Simulation summary

Compound; Symmetry; Case; Method; Formation energy [eV/atom]; observed
LiZr2GaAl4; P4/mmm; -; DFT (PBEsol); -0.47; -
tin(IV) sulfide (SnS2); Fd-3m, No. 227; -; r²SCAN+rVV10; -0.52; SnS2 (berndtite, P-3m1): formation enthalpy = -40 kcal/mol
Cs2Cu2TiSe4; P42/mcm, No. 132; -; r²SCAN+rVV10; -1.15; -
Lu2IrGeTe; R3m; -; DFT (r2SCAN); -1.15; -
LiGe; I4mm, No. 107; -; DFT (r2SCAN); -0.11; -
Li4MgPdHg2; I4/mmm; -; DFT (r2SCAN); -0.31; -
LaPt2Be2C; I4/mmm, No. 139; -; DFT (r2SCAN); -0.66; -
CaIrO3-type NaOsO3; -; -; DFT (r2SCAN); -1.39; -
BaNiP; P63/mmc; -; r²SCAN+rVV10; -0.87; -
MgCuP; Pnma; -; r²SCAN+rVV10; -0.51; -
IrPdP6; C2/m, No. 12; -; DFT (r2SCAN); -0.49; -
K2Li4Te5; Immm, No. 71; -; DFT (r2SCAN); -0.93; -
K4SrU3O12; Im-3m, No. 229; -; r²SCAN+rVV10; -3.06; -
CsHgBi; P-6m2; -; r²SCAN+rVV10; -0.41; -
Ca4Ga3Te; Cmcm, No. 63; -; DFT (r2SCAN); -0.85; -
YCl2; C2/m; -; r²SCAN+D4; -2.30; -
IrBeSi; F-43m, No. 216; -; DFT (PBEsol); -0.39; -
ThPb3; Pm-3m; -; r²SCAN+rVV10; -0.34; -
La3ScBi2Sb3; P63/mcm, No. 193; -; r²SCAN+rVV10; -1.21; -
InSb2Se4Br; C2/m, No. 12; -; r²SCAN+rVV10; -0.51; -
LiPbGaF6; P-31c; -; DFT (r2SCAN); -2.88; -
Ac3ZrSb3Te2; P63/mcm, No. 193; -; r²SCAN+rVV10; -1.40; -
NbN; R-3m; -; DFT (r2SCAN); -1.20; NbN (hexagonal): formation enthalpy = -56.8 kcal/mol
CsNaAu; Cmcm, No. 63; -; DFT (r2SCAN); -0.14; -
Hf2SiO6; Imm2, No. 44; -; DFT (r2SCAN); -3.28; -
Sc4Fe7Ge6; Im-3m, No. 229; -; DFT (r2SCAN); -0.35; -
Ti2CF2; R-3m; -; r²SCAN+rVV10; -2.32; -
CaAl2S4; I-4; -; DFT (PBEsol); -1.38; -
Ni2In3; P-3m1; -; DFT (PBEsol); -0.20; formation enthalpy = -103.6 kJ/mol (298.15 K, experimental value quoted from Schmid)
VSb; I41md; no spin; DFT (r2SCAN); 0.03; -
La5MgPtCu; Amm2, No. 38; -; DFT (PBE); -0.35; -
BiSb2; P-3m1, No. 164; -; r²SCAN+rVV10; 0.00; -